We ran PW91 on B1 hafnium carbide and found that its atomic volume is 12.6 Å³ per atom. We ran PBE+D3(BJ) on NaHHf2O5 (Cm) and found that its atomic volume is 12.7 Å³ per atom. When NbN (niobium nitride) (P6<sub>3</sub>mc) is calculated with LDA, the atomic volume is 12.5 Å³ per atom. In the lab, NbN (Fm-3m) shows a volume of 10.57 Å³/atom (diffraction). We ran GGA-PBEsol on InZnLa<sub>6</sub>C<sub>2</sub> (P4/mmm) and found that its atomic volume is 27.1 Å³ per atom. We ran PET-OMat-S (machine-learned potential) on P2TeO8 (Pnnm) and found that its atomic volume is 12.9 Å³ per atom. When Sn<sub>2</sub>Cu<sub>5</sub>Pd (Pm) (-0.5% axial strain in the [100] direction) is calculated with SevenNet-0 (machine-learned potential), the atomic volume is 14.8 Å³ per atom. When tetragonal indium monotelluride (I4/mcm) is calculated with SevenNet-0 (machine-learned potential), the atomic volume is 34.0 Å³ per atom. In the lab, InTe (Fm-3m) shows a volume of 29.22 Å³/atom (diffraction). We ran MACE-MPA-0 (machine-learned potential) on Zn<sub>2</sub>Pt (Fm-3m) and found that its atomic volume is 17.7 Å³ per atom. We ran PBE+D3(BJ) on rhombohedral molybdenum disulfide (+2.4% axial strain in the [11-20] direction) and found that its atomic volume is 17.4 Å³ per atom. As measured, unstrained MoS2 (R3m) has a volume of 17.68 Å³/atom (diffraction). When spinel cobalt gallate is calculated with GGA-PBE, the atomic volume is 10.8 Å³ per atom. When ordered Ta<sub>0.5</sub>Nb<sub>0.5</sub>Ru (P4/mmm) (-3% (100) biaxial strain) is calculated with PET-OMat-S (machine-learned potential), the atomic volume is 15.7 Å³ per atom. We ran r²SCAN on W<sub>4</sub>N<sub>3</sub> (I4/mmm) and found that its atomic volume is 11.2 Å³ per atom. We ran PET-OMat-S (machine-learned potential) on SnHfPb<sub>2</sub>O<sub>6</sub> (Pmm2) (+1% (010) biaxial strain) and found that its atomic volume is 14.6 Å³ per atom. We ran PET-MAD-S 1.6 (machine-learned potential) on Pt3Al7 (Im-3m) (-2% biaxial strain in the (110) plane) and found that its atomic volume is 16.6 Å³ per atom. When cubic perovskite BiFeO<sub>3</sub> is calculated with GGA-PBEsol (remark: doubtful), the atomic volume is 11.1 Å³ per atom. In experiments on BiFeO3 (R3c), the volume is 12.47 Å³/atom (295 K, diffraction). We ran PBE+D3(BJ) on BiSb3Te6 (R3m) (-2.4% uniaxial strain along [1-100]) and found that its atomic volume is 31.7 Å³ per atom. We ran WC on hcp ruthenium (at 12 gigapascals) and found that its atomic volume is 13.0 Å³ per atom. When Ru (P63/mmc) at ambient pressure is measured, the volume is 13.55 Å³/atom (diffraction). We ran GFN1-xTB (tight binding) on GaIn<sub>2</sub>N<sub>3</sub> (Cm) (-1.5% (010) biaxial strain) and found that its atomic volume is 15.4 Å³ per atom. We ran PET-MAD-S 1.6 (machine-learned potential) on SnPtMgLi (F-43m) and found that its atomic volume is 16.6 Å³ per atom. Experimentally, it has a volume of 16.36 Å³/atom (diffraction). We ran GGA-PBEsol on Gd2O3 (P-4m2) and found that its atomic volume is 15.9 Å³ per atom. In experiments on Gd2O3 (Ia-3), the volume is 15.80 Å³/atom (293 K, diffraction). When La<sub>3</sub>Si<sub>2</sub> (P4/mbm) (at 3 gigapascals) is calculated with LDA, the atomic volume is 25.1 Å³ per atom. When HfBa<sub>2</sub>S<sub>4</sub> (I4/mmm) (+0.75% (100) biaxial strain) is calculated with PET-MAD-S 1.6 (machine-learned potential), the atomic volume is 27.9 Å³ per atom. We ran PBE+U on Eu2Ni12SiP6 (P-6) and found that its atomic volume is 12.8 Å³ per atom. When Mn<sub>7</sub>MgO<sub>12</sub> (R-3) is calculated with PBE+U, the atomic volume is 10.4 Å³ per atom.